Formula  Symmetry  Case  Theory  Remark  Result  experiment
Mn2FeSn  Ama2  (100) surface, 6.3 Å film  DFT-LDA  -  near-Fermi-level density of states (DOS, window half-width ≈ 0.2 eV) 1.494 states/eV per atom; spin polarization P close to the Fermi level -3.46 %; highest spin moment of any atom 2.786 μB  -
Sn4P3  R-3m  (10-11) surface, 3.5 Å film  PBE+D3  doubtful  near-Fermi-level density of states (DOS, window half-width ≈ 0.2 eV) 0.307 states/eV per atom  -
NaC  Immm  -  GGA-PBEsol  -  V/N 17.5 Å3/atom  volume = 18.05 Å³/atom (diffraction)
PbZnS2  R3m  -  PET-MAD-S 1.6 (machine-learned potential)  without LO-TO splitting  highest optical phonon frequency at Γ 314 cm⁻¹  -
(11-20)-oriented ordered Mg0.5Zn0.5O surface  P3m1  t_film = 4.9 Å  DFT-LDA  doubtful: it includes the strain energy of another functional's geometry  surface energy 1.46 J m-2  -
NbTiO4  Cmmm  -  GGA-PBE  -  V/N 11.4 Å3/atom  -
In2TeS  -  sheet  PBE+D3  -  VBM depth below vacuum 5.23 eV  -
(0001)-oriented C40 VSi2 surface  -  t_film = 4.2 Å  PW91  doubtful: it includes the strain energy of another functional's geometry  surface energy 2.02 J m-2  -
ZrSn3S8  R-3m  -  SevenNet-0+D3(BJ) (machine-learned potential)  -  ΔE_f -0.81 eV/atom  -
Sc2Ge2S5  P-3m1  sheet, 2 layers  HSE  -  EA 4.80 eV  -
(10-10)-oriented RbC8 surface  P6/mmm  t_film = 8.6 Å  GGA-PBE  -  WF 2.99 eV  -
TiGeC2  P63mc  -  WC  -  calculated maximum gap around the Fermi energy 1.141 eV; calculated energy separation between the highest filled and lowest empty states 1.141 eV  -
V3NbO10  Amm2  -  HSE  -  calculated band gap E_g 2.91 eV  -
InGaNSb  P3m1  (11-20) surface, 3.9 Å film  r²SCAN  -  VBM depth below vacuum 5.13 eV  -
(110)-oriented NiCu2 surface  Fm-3m  t_film = 11.4 Å  GGA-PBE  doubtful: it includes the strain energy of another functional's geometry  surface energy 1.22 J m-2  -
TaNbRu2  P4/mmm  W substituting for Ta, 1 in 8  GGA-PBE  -  ΔE_sub 1.21 eV  -
TiNbAl6  P4/mmm  Cd incorporated on the Al sublattice (next to 8 Al and 4 Nb), 1 out of 24  GGA-PBEsol  -  near-Fermi-level density of states (DOS, window half-width ≈ 0.4 eV) 0.371 states/eV per atom  -
La2AgCuSi2  P-6m2  -  MACE-MPA-0 (machine-learned potential)  without LO-TO splitting  highest optical phonon frequency at Γ 261 cm⁻¹  -
(100)-oriented TiGaSb surface  Fdd2  t_film = 7.9 Å  GGA-PBEsol  -  WF 4.19 eV  -
TaSbO5  Cc  -  GGA-PBE  -  mean Ta–neighbor distance (6 nearest neighbors) 2.023 Å  -
(110)-oriented TiTaNbC3 surface  I4mm  t_film = 4.4 Å  GGA-PBEsol  -  WF 3.52 eV  -
Se  P3121  Bi substitutional, 1 out of 27  r2SCAN+D3(BJ)  doubtful: it includes the strain energy of another functional's geometry  ΔE_sub 0.05 eV  -
(110)-oriented CaF2-type CoSi2 surface  -  t_film = 7.5 Å  DFT-LDA  doubtful: it includes the strain energy of another functional's geometry  surface energy 2.10 J m-2  -
(100)-oriented Nb2CN surface  Imm2  t_film = 9.0 Å  r²SCAN  -  calculated band gap E_g 0.00 eV  -